MnTe4Ti [P-3m1], shear strain of +0.75% between the [11-20] and [0001] directions / r2SCAN+rVV10 / total magnetic moment per atom 0.5 Bohr magnetons per atom
Ag2AuNi [R3m] / HISS (remark: doubtful) / total magnetic moment per atom 0.3 Bohr magnetons per atom
Fe3GaNi4 [P4/mmm] / DFT (r2SCAN) / total magnetic moment per atom 1.4 Bohr magnetons per atom
NiCN2 [P-6m2] / BEEF-vdW / total magnetic moment per atom 0.0 Bohr magnetons per atom
Co3Ni2Pd [P-6m2], -1.5% (11-20) biaxial strain / LDA (VWN) / total magnetic moment per atom 1.1 Bohr magnetons per atom
AlB2Fe2 MAB phase / r2SCAN+SOC / total magnetic moment per atom 0.6 Bohr magnetons per atom [experiment: saturation moment per atom = 0.5 μB (orthorhombic AlFe2B2 type, powder, SQUID magnetometry)]
YbCo2 [Fd-3m], +2% biaxial strain in the (001) plane / DFT (LDA) (remark: 4f moments left out) / total magnetic moment per atom 0.4 Bohr magnetons per atom
C3TaTi4V [P3m1] / DFT (r2SCAN) / total magnetic moment per atom 0.1 Bohr magnetons per atom
GeNi7 [Fm-3m], +1.2% (001) biaxial strain / DFT (r2SCAN) / total magnetic moment per atom 0.5 Bohr magnetons per atom
C2CdNiO6 [R-3] / DFT (r2SCAN) / total magnetic moment per atom 0.2 Bohr magnetons per atom
Bi2CeLi3 [P-3m1], -0.75% (10-10) biaxial strain / DFT (LDA) / total magnetic moment per atom 0.2 Bohr magnetons per atom
VPdGa [P-62m] / LAK / total magnetic moment per atom 0.6 Bohr magnetons per atom